Sr2Ta2O7 (Cmc21): calculated and measured properties

### Volume
| source | value | notes |
|---|---|---|
| DFT-PBEsol | 13.94 Å³/atom | calculated |
| SevenNet-l3i5 (machine-learned potential) | 14.43 Å³/atom | calculated |
| DFT-r2SCAN | 14 Å³/atom | calculated |
| r²SCAN+rVV10 | 13.8 Å³/atom | calculated |
| lab | 13.84 Å³/atom | diffraction |